Simulation summary

compound & symmetry & system & functional & remark & maximum zone-center phonon frequency (no LO-TO splitting) [1/cm] & experiment \\
\hline
La$_{3}$Mo$_{2}$N$_{3}$O$_{4}$ & #71 & - & PET-OMAD-S (machine-learned potential) & without LO-TO splitting & 700 & - \\
ordered Sn$_{0.5}$Si$_{0.5}$O$_{2}$ & #4 & - & rigid-ion Morse (force field) & doubtful: it relaxed to a cell whose proportions differ from the given one's by over 8%; without LO-TO splitting & 1019 & - \\
ordered W$_{0.75}$Mo$_{0.25}$S$_{2}$ & #187 & +0.5% [1$\bar{1}$00] uniaxial strain & CHGNet 0.3.0+D3(BJ) (machine-learned potential) & without LO-TO splitting & 421 & - \\
alpha-caesium chloride & #221 & biaxially strained by -1.5% in the (001) plane & PBEsol & without LO-TO splitting & 101 & CsCl (Pm-3m): highest zone-centre phonon 101 cm⁻¹ (film, far-infrared transmission) \\
Al$_{3}$P$_{2}$As & #156 & - & PBEsol & without LO-TO splitting & 434 & - \\
PbSi$_{2}$N$_{4}$ & #11 & - & PET-OMat-S (machine-learned potential) & without LO-TO splitting & 981 & - \\
KBiO$_{2}$ & #166 & - & r2SCAN & without LO-TO splitting & 404 & - \\
ordered Hf$_{0.5}$Zr$_{0.5}$O$_{2}$ & #65 & -0.8% [001] uniaxial strain & PBEsol & without LO-TO splitting & 786 & - \\
CuAlI$_{4}$ & - & isolated sheet, ε$_{biax}$ = +1% in plane & PBE+D3(BJ) & without LO-TO splitting & 297 & - \\
tetragonal PbTiO3 & P4mm & +1.5% uniaxial strain along [110] & PBE & without LO-TO splitting & 746 & unstrained PbTiO3 (tetragonal perovskite, P4mm): highest zone-centre phonon 626.8 cm⁻¹ (ceramic, 300 K, unpolarised Raman) \\
CuPt-ordered Ga2PAs & R3m & - & PBEsol & without LO-TO splitting & 350 & - \\
gamma-copper monobromide & - & +1% [111] uniaxial strain & PBE+D3(BJ) & without LO-TO splitting & 155 & unstrained CuBr (F-43m): highest zone-centre phonon 138 cm⁻¹ (single crystal, 80 K, Raman) \\
NaZn$_{2}$Ge$_{2}$ & #139 & - & MACE-MPA-0 (machine-learned potential) & without LO-TO splitting & 226 & - \\
L12 Co$_{3}$Pt & - & - & r2SCAN & without LO-TO splitting & 223 & - \\
Mg4S3Te & P3m1 & - & r2SCAN & without LO-TO splitting & 398 & - \\
Ta$_{2}$NbC$_{3}$ & #26 & - & MACE-MPA-0 (machine-learned potential) & without LO-TO splitting & 761 & - \\
Ta$_{8}$C$_{5}$ & #166 & - & SevenNet-0 (machine-learned potential) & without LO-TO splitting & 672 & - \\
BaCaSb$_{4}$O$_{12}$ & #162 & - & PBEsol & without LO-TO splitting & 675 & - \\
ScGe2SbS5 & P3m1 & - & LDA & without LO-TO splitting & 336 & - \\
KBe$_{2}$BO$_{3}$F$_{2}$ & #155 & C2 starting geometry & PBEsol & without LO-TO splitting & 1298 & - \\
Hg$_{2}$ZnS$_{2}$Se & #156 & - & PET-OMAD-S (machine-learned potential) & without LO-TO splitting & 289 & - \\
ordered Ta$_{0.5}$Nb$_{0.5}$C & #123 & +1.5% [110] uniaxial strain & r2SCAN & without LO-TO splitting & 606 & - \\
Mn$_{6}$Pt$_{5}$Ni & #47 & - & PET-OMat-S (machine-learned potential) & without LO-TO splitting & 257 & - \\
ZrTaTi6Si8 & Pmm2 & - & MACE-MPA-0 (machine-learned potential) & without LO-TO splitting & 372 & - \\